| Formula | Space group | Case | measured | Functional | Remark | Result |
|---|---|---|---|---|---|---|
| Sb4Te2Se | No. 166 | - | - | PET-MAD-S 1.6 (machine-learned potential) | doubtful: it relaxed to a cell whose proportions differ from the given one's by over 8% | volume per atom 32.9 Å3/atom |
| Zr2Ni | No. 140 | - | - | PBEsol | without LO-TO splitting | maximum zone-center phonon frequency (no LO-TO splitting) 225 1/cm |
| Ga2AlAs3 | No. 119 | +1% uniaxial strain along [110] | - | PBE | - | ΔE vs. the undeformed cell 0.518 meV per atom; uniaxial stress σ (positive in tension) 0.753 GPa |
| Te2As2S | No. 12 | +2.4% biaxial strain in the (100) plane | - | PBE0@PBE | doubtful: the step to a band edge, which was taken from another method's bands, may not hold here | calculated minimum direct band gap 1.261 eV |
| GeBi2Te4 | No. 160 | +3% biaxial strain in the (0001) plane, other dimensions held | - | optB88-vdW | - | ΔE vs. the undeformed cell 15.19 meV per atom; direction-averaged in-plane stress σ_ip (positive for tension) 2.172 GPa |
| Mg2Mn3AlTe8 | R-3m | - | - | revPBE | - | density of states within about 0.4 eV of the Fermi energy 0.411 states/eV per atom; spin polarisation near the Fermi level 41.61 %; maximum site-projected spin moment 3.624 Bohr magnetons |
| W2S3Se | No. 8 | - | - | PBE+D3(BJ) | - | calculated bandgap energy 0.86 eV |
| NbWCr2N2 | No. 99 | - | - | r2SCAN | - | density of states within about 0.2 eV of the Fermi energy 0.373 states/eV per atom |
| Ba2FeMoSe6 | I4/m | - | - | LDA | doubtful | density of states within about 0.2 eV of the Fermi energy 0.601 states/eV per atom; spin polarisation near the Fermi level -64.05 %; maximum site-projected spin moment 2.358 Bohr magnetons |
| CsAgO | No. 139 | - | a = 10.243, c = 6.168 Å; CsAgO (KAgO type, I-4): density = 5.26 g/cm³ (X-ray density) | PBEsol | - | a 10.12 Å; lattice parameter c 6.120 Å; mass per unit volume 5.444 g/cm^3; average nearest-neighbour interatomic distance 2.335 Å; shortest bond length from Cs to its first coordination sphere 2.934 Å; maximum distance from Cs to its first-shell neighbors 3.068 Å |
| SnF2 | No. 92 | -1% biaxial strain in the (110) plane | - | PBE | - | lowest q = 0 optical phonon frequency ν_opt (minus sign if imaginary) 33.91 1/cm; average electronic part of the relative permittivity 3.265; isotropically averaged refractive index n(λ → ∞) 1.807 |
| Zr3Sc | No. 221 | on the lattice of CeZr3 | - | revPBE | doubtful | DOS at the Fermi level 1.835 states/eV per atom |